compound	space group	case	theory	remark	result	experimental value
CrAg5	Cmmm	-	LDA	-	density of states within about 0.2 eV of the Fermi level 0.399 states/eV per atom; spin polarisation near the Fermi level -7.62 %; largest spin moment on one atom 3.545 μB	-
MgHg<sub>2</sub>WN<sub>4</sub> (magnesium mercury tungsten nitride)	I-42m	-	BLYP	-	electron effective mass 0.39 m_e	-
LuTaO4	P2/c	+1.6% uniaxial strain along [010]	HSE06	-	computed smallest direct gap 6.184 eV; energy relative to the unstrained cell 0.827 meV/atom; uniaxial stress, positive in tension 1.516 GPa	-
CaCu<sub>2</sub>SiTe<sub>4</sub>	I-42m	-	HSE06	-	formation energy -0.5 eV/atom	-
Li<sub>2</sub>Ca<sub>2</sub>BrCl<sub>5</sub>	P1	-	HSE06	-	shear modulus (Hill average) 11.68 GPa; Young's modulus (Hill average) 29.82 GPa; highest zone-centre vibration of the computed cell 287.4 cm⁻¹; energy of mixing from LiCaCl3 and LiCaBr3 in the R3c structure 2.411 meV/atom; Poisson's ratio (Hill average) 0.277; longitudinal speed of sound in a polycrystal 3.996 km/s	-
AlB2-type ZrB<sub>2</sub>	-	uniaxial strain ∥ [1-100]: -1.6%	r²SCAN	without LO-TO splitting	highest zone-center phonon 821 cm-1	-
BeAgVO<sub>4</sub> (beryllium silver vanadium oxide)	I-4	-	r2SCAN-L	-	volume 13 Å³/atom	-
Ba<sub>3</sub>CaTe<sub>4</sub> (barium calcium telluride)	Cmmm	-	PBEsol	-	static dielectric constant 14	-
intermetallic Rh<sub>5</sub>Cu	P4/mmm	pressure: 12 GPa	r²SCAN	without LO-TO splitting	highest zone-center phonon 279 cm-1	-
MgCoMn<sub>3</sub>O<sub>8</sub> (magnesium cobalt manganese oxide)	P6<sub>3</sub>mc	-	PBEsol	not the ground state	elastic constant C44 53.17 GPa; highest zone-centre vibration of the computed cell 706.0 cm⁻¹; largest spin moment on one atom 2.493 μB; energy of mixing from Mg2Mn3O8 and Co2Mn3O8 in the P63mc structure 20.27 meV/atom; Poisson's ratio (Hill average) 0.308; longitudinal speed of sound in a polycrystal 7.362 km/s	-
antifluorite Li<sub>2</sub>O	-	-	PBEsol	without LO-TO splitting	highest zone-center phonon 535 cm-1	highest zone-centre phonon = 520 cm⁻¹ (antifluorite, powder, Raman spectroscopy)
intermetallic Re<sub>3</sub>Ru<sub>5</sub>	P-6m2	-	MS2	doubtful: it includes the strain energy of another functional's geometry	formation energy -0.1 eV/atom	-
Ta2NbWRu2	Cmmm	-3% uniaxial strain along [001]	PBEsol	-	density of states within about 0.2 eV of the Fermi level 0.701 states/eV per atom; energy relative to the unstrained cell 11.04 meV/atom; uniaxial stress, positive in tension -7.746 GPa	-
γ''-NbNi3	I4/mmm	+2% uniaxial strain along [001]	r²SCAN	-	lowest optical phonon at the zone centre (negative if imaginary) 170.3 cm⁻¹	-
Ca2GaGe	Amm2	-	PET-MAD-S 1.6 (machine-learned potential)	-	bulk modulus 44 GPa	-
K2TeO4	I4/mmm	-	PBEsol	-	elastic constant C13 26.27 GPa; elastic constant C33 100.6 GPa; elastic constant C44 20.16 GPa; Poisson's ratio (Hill average) 0.251; longitudinal speed of sound in a polycrystal 5.424 km/s; transverse speed of sound in a polycrystal 3.128 km/s	-
NiPtPd8Bi2	C2/m	at 3 GPa	PBEsol	-	lowest optical phonon at the zone centre (negative if imaginary) 74.30 cm⁻¹	-
B<sub>4</sub>N<sub>2</sub>PAs	R3m	-	r²SCAN	-	volume 9 Å³/atom	-
WNb<sub>2</sub>VC<sub>4</sub> (tungsten niobium vanadium carbide)	Pmm2	-	r²SCAN	-	computed band gap 0.0 eV	-
Zn<sub>2</sub>GaBiO<sub>6</sub> (zinc gallium bismuth oxide)	R3	-	r²SCAN	-	formation energy -1.5 eV/atom	-
ZrTiTe<sub>4</sub> (zirconium titanium telluride)	P2/m	-	BEEF-vdW	-	lowest optical phonon at the zone centre (negative if imaginary) 48.97 cm⁻¹	-
Li<sub>2</sub>InAlSe<sub>4</sub> (lithium indium aluminum selenide)	I-4	-	PET-MAD-S 1.6 (machine-learned potential)	-	volume 25 Å³/atom	-
NaCl-type CdSe	-	+2% biaxial strain parallel to (001), zero out-of-plane strain	HSE06	doubtful	computed smallest direct gap 1.700 eV	unstrained CdSe (P63mc): band gap = 1.7 eV (bulk)
Ag<sub>3</sub>TeSe<sub>3</sub>Br	R3m	-	SCAN	doubtful: it includes the strain energy of another functional's geometry	formation energy -0.2 eV/atom	-
MgCdAg2	Fm-3m	-	HSE06	-	computed band gap 0.0 eV	-
CsKScBiS<sub>4</sub>	P2/m	-	PBEsol	-	lowest optical phonon at the zone centre (negative if imaginary) 49.26 cm⁻¹; mean electronic relative permittivity 6.828; long-wavelength refractive index (mean over directions) 2.613	-
TiCu4Al	Cmmm	-	HSE06	without LO-TO splitting	highest zone-center phonon 306 cm-1	-
CsRb2MgBr5	Immm	-	PBEsol	doubtful	hole mass (harmonic mean over directions) 1.954 m_e	-
CaYTeSe	Cm	-	HSE06	-	density of states within about 0.4 eV of the Fermi level 0.347 states/eV per atom	-
intermetallic Zr<sub>2</sub>RuHg	P4/mmm	-	optB86b-vdW	-	volume 19 Å³/atom	-
Zr<sub>5</sub>NbC<sub>2</sub>N<sub>4</sub>	P-6m2	-	PET-OMAD-S (machine-learned potential)	-	volume 12 Å³/atom	-
intermetallic Ta<sub>2</sub>AuZn	P4/mmm	-	PBEsol	doubtful	resistivity from phonons at 300 K (in the basal plane) 13.87 μΩ cm; electrons' mean free path at 300 K 7.883 nm	-